Formula, Space group, Case, Theory, Volume per atom [A^3/atom], measured
trigonal BaSi₂, P3̄m1, -, MACE-MPA-0 (machine-learned potential), 25.7, volume = 25.20 Å³/atom (diffraction)
CsLi₃S₂, P3̄m1, ε_biax = +2% in the (0001) plane, DFT-r2SCAN, 32.2, -
Au₅Sn, R32, ε_biax = +0.8% in the (101̄0) plane, DFT-PBEsol, 17.9, unstrained Au5Sn (R32): volume = 17.88 Å³/atom (diffraction)
Y2Ga3AlN6, Cm, -, PET-OMAD-S (machine-learned potential), 13.0, -
Na₈InHg₃Pb₄, P6̄m2, -, DFT-PBE, 30.5, -
ZrTaSi4, P2, -, MACE-MPA-0 (machine-learned potential), 15.3, -
PtCo3SnS2, R-3m, -0.8% uniaxial strain along [0001], DFT-PBEsol, 14.4, -
scheelite-type ZrGeO₄, -, -, DFT-PBE, 10.8, volume = 10.41 Å³/atom (diffraction)
TaNbSi4, P2, -, DFT-PBEsol, 14.4, -
InAlAsN, Pmm2, -, DFT-PBE, 18.8, -
ScMn₂Pt₅B₂, P4/mbm, -, DFT-PBE, 14.3, -
K3MnCu2F9, P4/mmm, -, PBE+U, 14.2, -